Calculated properties

Q: What does revTPSS give for PbLi3 (Fm-3m, no. 225)?
A: The V/N is 18.6 Å^3/atom.
When it is measured, the volume is 18.69 Å³/atom (diffraction).

Task: estimate the DFT-PBEsol result for CoZrN2 (R-3m, no. 166) (remark: not the ground state).
Answer: DOS within ~0.2 eV of EF 0.638 states/eV per atom, average vF 2.835 10⁵ m/s, spin polarization near EF 79.58 % and maximum local spin moment 0.786 μB

Task: estimate the PET-OMat-S (machine-learned potential) result for VTiO4 (Pc, no. 7).
Answer: minimum optical phonon frequency ω_min at the Γ point (imaginary modes negative) 29.03 1/cm

Q: What does HSE06@PBE give for vacancy-ordered double perovskite Cs2PtCl6 (Fm-3m) (+1% uniaxial strain along [111], other dimensions held)?
A: The theoretical lowest direct bandgap is 3.426 eV.
In the lab, unstrained Cs2PtCl6 (Fm-3m) shows an optical gap of 2.16 eV (powder).

Q: What does DFT-r2SCAN give for VNb4Ta3N8 (Cm, no. 8) (-1.2% biaxial strain parallel to (001))?
A: The maximum first-shell bond length around tantalum is 2.253 Å and the (001) out-of-plane strain is 0.508 %.

Q: What does PBE+U give for K2Mn4O9 (P42/m)?
A: The magnetization M is 0.80 μ_B/atom.

Q: What does DFT-r2SCAN give for CuTi3 (Pm-3n, no. 223)?
A: The theoretical energy gap is 0.00 eV.

Q: What does DFT-PBE give for Ta2HfTi2Si5 (R3m, no. 160)?
A: The a-axis length is 3.653 Å, the c is 44.79 Å, the crystal density is 7.472 g/cc and the average nearest-neighbour interatomic distance is 2.570 Å.

Task: estimate the Stillinger-Weber (force field) result for ordered Hg0.5Zn0.5Se (P3m1, no. 156) (+1.6% biaxial strain parallel to (0001)).
Answer: V/N 25.7 Å^3/atom

Task: estimate the PBE+D3 result for a sheet of AuCl (+1% biaxial strain in its plane) (remark: doubtful).
Answer: hole eff. mass (directional harmonic avg.) 0.558 m_e

Q: What does DFT-PBE give for NbSiC2 (P3m1, no. 156) (remark: doubtful: it includes the strain energy of another functional's geometry)?
A: The formation enthalpy is 0.05 eV/atom.

Q: What does SCAN give for Hf3PbBa2O9 (P4/mmm, no. 123) (under 5 GPa pressure)?
A: The theoretical lowest direct bandgap is 3.974 eV.

Q: What does DFT-PBEsol give for AlGa2P2As (P3m1, no. 156) (under 2 GPa pressure) (remark: without LO-TO splitting)?
A: The highest Γ-point phonon frequency is 446 1/cm.

Q: What does DFT (LDA) give for AlB2N3 (R32) (remark: doubtful: it includes the strain energy of another functional's geometry)?
A: The formation enthalpy is -0.99 eV/atom.

Task: estimate the WC result for a 2D form of ZrNCl (in-plane strain: -1.2%, biaxial).
Answer: ionization potential (IP) 6.22 eV

Q: What does DFT-r2SCAN give for TiSiO4 (P2, no. 3) (remark: doubtful)?
A: The hole eff. mass (directional harmonic avg.) is 2.250 m_e.

Q: What does DFT-PBE give for CoAg2Al2 (R-3m) (spins alternating (11-20) planes)?
A: The V/N is 15.2 Å^3/atom.

Q: What does DFT (LDA) give for FeMn (Pm-3m, no. 221)?
A: The magnetization M is 1.43 μ_B/atom.

Q: What does RPBE give for rock-salt VO (Fm-3m)?
A: The theoretical energy gap is 0.00 eV.

Task: estimate the LAK result for δ-TaN (remark: doubtful).
Answer: DOS within ~0.2 eV of EF 0.371 states/eV per atom

Q: What does MACE-MPA-0 (machine-learned potential) give for Ba2SbNbO6 (P4/mmm, no. 123)?
A: The G_VRH is 55.33 GPa, the modulus of elasticity (Hill average) is 141.2 GPa, the c11 is 215.6 GPa, the c12 is 61.22 GPa, the c13 is 56.97 GPa and the c33 is 170.6 GPa.

Q: What does PET-MAD-S 1.6 (machine-learned potential) give for WTiO5 (Amm2, no. 38) (remark: without LO-TO splitting)?
A: The highest Γ-point phonon frequency is 870 1/cm.

Q: What does EAM (force field) give for Ag6Mg (I4/mmm, no. 139) (under uniaxial strain of -0.5% in the [100] direction)?
A: The energy relative to the unstrained structure is 0.111 meV per atom and the stress along the uniaxial loading direction (positive for tension) is -0.405 GPa.

Q: What does SCAN give for Ti2ZrPb3O9 (P4/mmm, no. 123)?
A: The theoretical lowest direct bandgap is 2.053 eV.

Q: What does DFT-PBEsol give for Sn3Cu (C2/m, no. 12)?
A: The V/N is 22.7 Å^3/atom.

Q: What does DFT-PBE give for HgBaO2 (R-3m, no. 166) (under uniaxial strain of +2.4% in the [1-100] direction)?
A: The mean transverse strain ε_trans is -0.613 %.

Q: What does PBE0@PBE give for HfGeSi4N8 (R3m, no. 160) (-1% biaxial strain parallel to (10-10))?
A: The theoretical energy gap is 3.56 eV.

Task: estimate the LDA (VWN) result for HfTiSi2 (Cmmm) (remark: doubtful).
Answer: average vF 3.921 10⁵ m/s

Q: What does DFT-r2SCAN give for Pb2LaNaO6 (Amm2, no. 38) (remark: doubtful)?
A: The DOS within ~0.2 eV of EF is 0.024 states/eV per atom.

Task: estimate the DFT-PBEsol result for Ag3YSi2 (P6/mmm, no. 191).
Answer: V/N 18.1 Å^3/atom

Task: estimate the HSE06@PBE result for Cd2MgTe3 (P3m1, no. 156) (-1% biaxial strain parallel to (0001)).
Answer: theoretical energy gap 1.91 eV

Q: What does DFT (LDA) give for RhFe3N (Pm-3m, no. 221) (-1.6% biaxial strain parallel to (111))?
A: The a-axis length is 3.690 Å, the crystal density is 9.409 g/cc, the average nearest-neighbour interatomic distance is 1.993 Å, the minimum distance from Rh to its nearest neighbors is 2.583 Å, the maximum first-shell bond length around rhodium is 2.634 Å and the (111) out-of-plane strain is 1.286 %.